First-principles data

Within PBEsol, CaBe2N2 (I4/mcm, No. 140) is found to have a shear modulus (VRH average) of 66.75 GPa, a modulus of elasticity (Hill average) of 168.4 GPa, a c11 of 289.2 GPa, a c12 of 228.0 GPa and a c13 of 25.89 GPa.

Within PET-OMAD-S (machine-learned potential), V2IrRh5 (I4/mmm) is found to have a shear modulus (VRH average) of 172.2 GPa, a modulus of elasticity (Hill average) of 428.1 GPa, a largest normal-mode wavenumber at the simulation cell's Brillouin-zone center of 277.6 cm⁻¹, a VIr3–VRh3 mixing energy (Pm-3m endmembers as reference) of -3.343 meV atom⁻¹, a polycrystalline Poisson's ratio ν (Hill average) of 0.243 and a longitudinal sound speed in the polycrystalline material of 6.334 km s⁻¹.

Within MACE-MPA-0 (machine-learned potential), La6Sb3Se2S (C2/m, No. 12) is found to have a shear modulus (VRH average) of 33.72 GPa, a modulus of elasticity (Hill average) of 84.98 GPa, a largest normal-mode wavenumber at the simulation cell's Brillouin-zone center of 186.8 cm⁻¹, a La2SbSe–La2SbS mixing energy (P4/mmm endmembers as reference) of -0.280 meV atom⁻¹, a polycrystalline Poisson's ratio ν (Hill average) of 0.260 and a longitudinal sound speed in the polycrystalline material of 4.122 km s⁻¹.

Within PET-OMat-S (machine-learned potential), Ba2Pd3P (Pmm2, No. 25) is found to have a shear modulus (VRH average) of 19.36 GPa, a modulus of elasticity (Hill average) of 51.75 GPa, a polycrystalline Poisson's ratio ν (Hill average) of 0.337, a longitudinal sound speed in the polycrystalline material of 3.440 km s⁻¹, an isotropic aggregate VS of 1.707 km s⁻¹ and a Debye characteristic temperature from elastic data of 192.5 K.

TaRhP (P-62m) was studied in MACE-MPA-0 (machine-learned potential), where its shear modulus (VRH average) equals 91.95 GPa, its modulus of elasticity (Hill average) equals 244.2 GPa, its c11 equals 351.6 GPa, its c12 equals 169.7 GPa, its c13 equals 186.4 GPa and its c33 equals 340.9 GPa.

InGa5Al2P8 (R3m) was studied in PET-OMAD-S (machine-learned potential), where its shear modulus (VRH average) equals 41.53 GPa, its modulus of elasticity (Hill average) equals 105.6 GPa, its c11 equals 140.0 GPa, its c12 equals 49.13 GPa, its c13 equals 40.57 GPa and its c33 equals 153.4 GPa.

Within PBEsol, CdPbPAs (I212121) is found to have a shear modulus (VRH average) of 21.50 GPa, a modulus of elasticity (Hill average) of 56.76 GPa, a polycrystalline Poisson's ratio ν (Hill average) of 0.320, a longitudinal sound speed in the polycrystalline material of 3.585 km s⁻¹, an isotropic aggregate VS of 1.846 km s⁻¹ and a Debye characteristic temperature from elastic data of 202.7 K.

Within PBEsol, Cs2SnBr4I2 (I4/mmm, No. 139) is found to have a shear modulus (VRH average) of 5.59 GPa, a modulus of elasticity (Hill average) of 14.33 GPa, a c11 of 18.58 GPa, a c12 of 5.50 GPa, a c13 of 9.01 GPa and a c33 of 14.54 GPa.

V4W (R-3m, No. 166) was studied in PET-OMat-S (machine-learned potential), where its shear modulus (VRH average) equals 30.75 GPa, its modulus of elasticity (Hill average) equals 87.51 GPa, its c11 equals 229.3 GPa, its c12 equals 164.5 GPa, its c13 equals 174.3 GPa and its c33 equals 216.2 GPa.

Within SevenNet-0 (machine-learned potential), SrMg5Pd2 (Immm) is found to have a shear modulus (VRH average) of 17.24 GPa, a modulus of elasticity (Hill average) of 45.96 GPa, a polycrystalline Poisson's ratio ν (Hill average) of 0.333, a longitudinal sound speed in the polycrystalline material of 4.259 km s⁻¹, an isotropic aggregate VS of 2.132 km s⁻¹ and a Debye characteristic temperature from elastic data of 250.1 K.

Within MACE-MPA-0 (machine-learned potential), YTaN2O (Ima2, No. 46) is found to have a shear modulus (VRH average) of 101.9 GPa, a modulus of elasticity (Hill average) of 259.5 GPa, a polycrystalline Poisson's ratio ν (Hill average) of 0.274, a longitudinal sound speed in the polycrystalline material of 6.317 km s⁻¹, an isotropic aggregate VS of 3.527 km s⁻¹ and a Debye characteristic temperature from elastic data of 500.7 K.

Pb7SnS8 (Fm-3m, No. 225) was studied in PBEsol, where its shear modulus (VRH average) equals 32.48 GPa, its modulus of elasticity (Hill average) equals 82.53 GPa, its c11 equals 148.8 GPa, its c12 equals 15.53 GPa, its c44 equals 19.17 GPa and its polycrystalline Poisson's ratio ν (Hill average) equals 0.271.

Within PET-MAD-S 1.6 (machine-learned potential), GaAl2PAs2 (I-4m2, No. 119) is found to have a shear modulus (VRH average) of 42.13 GPa, a modulus of elasticity (Hill average) of 105.2 GPa, a c11 of 134.2 GPa, a c12 of 24.09 GPa, a c13 of 50.73 GPa and a c33 of 107.1 GPa.

calcite-type InBO3 (R-3c) was studied in r2SCAN, where its shear modulus (VRH average) equals 77.13 GPa, its modulus of elasticity (Hill average) equals 201.6 GPa, its c11 equals 336.8 GPa, its c12 equals 143.3 GPa, its c13 equals 118.6 GPa and its c33 equals 198.1 GPa.

As measured, MgAgSb (I-4c2) has a Young's modulus of 55 GPa (polycrystal, nanostructure, indentation). Within PET-OMAD-S (machine-learned potential), γ-MgAgSb is found to have a shear modulus (VRH average) of 15.12 GPa, a modulus of elasticity (Hill average) of 41.95 GPa, a c11 of 69.08 GPa, a c12 of 58.22 GPa, a c44 of 29.11 GPa and a largest normal-mode wavenumber at the simulation cell's Brillouin-zone center of 194.4 cm⁻¹.

Within PET-OMat-S (machine-learned potential), WPdCu (Cmcm, No. 63) is found to have a shear modulus (VRH average) of 66.62 GPa, a modulus of elasticity (Hill average) of 180.6 GPa, a polycrystalline Poisson's ratio ν (Hill average) of 0.355, a longitudinal sound speed in the polycrystalline material of 4.654 km s⁻¹, an isotropic aggregate VS of 2.204 km s⁻¹ and a Debye characteristic temperature from elastic data of 304.3 K.